{"compound": "ZrHf₄N₄", "space_group": "I4/m", "method": "DFT-r2SCAN", "shear modulus [GPa]": 128, "Young's modulus (Y) [GPa]": 326}
{"compound": "FeTlO₃", "space_group": "Pnma", "method": "r²SCAN+U", "shear modulus [GPa]": 72, "Young's modulus (Y) [GPa]": 192}
{"compound": "AlCu₂BSe₄", "space_group": "I4̄", "system": "gap: HSE06, wavelength: 800, thickness: 500", "method": "an independent-particle absorption spectrum (r²SCAN, shifted to HSE06's gap)", "calculated energy of the absorption threshold above the fundamental gap [eV]": 0.15, "real refractive index (800 nm)": 2.75, "birefringence Δn at 800 nm": 0.012}
{"compound": "Ca2Cu3Ga6", "space_group": "R-3c", "method": "DFT-r2SCAN", "a* − b*": 1.8}
{"compound": "CIF3", "space_group": "Cmce", "system": "(023) surface", "method": "r²SCAN+rVV10", "γ_surf [J m-2]": 0.11}
{"compound": "AuRbSe", "space_group": "Cmcm", "method": "DFT-HSE06", "calculated band gap [eV]": 2.66}
{"compound": "Ru₅V₄Mg", "space_group": "P4/mmm", "method": "DFT-r2SCAN", "formation energy from the elements [eV/atom]": -0.34}
{"compound": "strontium gallate", "space_group": "Pnma", "method": "DFT-r2SCAN", "V/N [Å³/atom]": 11.0, "experimental value": "SrGa2O4 (P21/c): volume 14.42 Å³/atom (diffraction)"}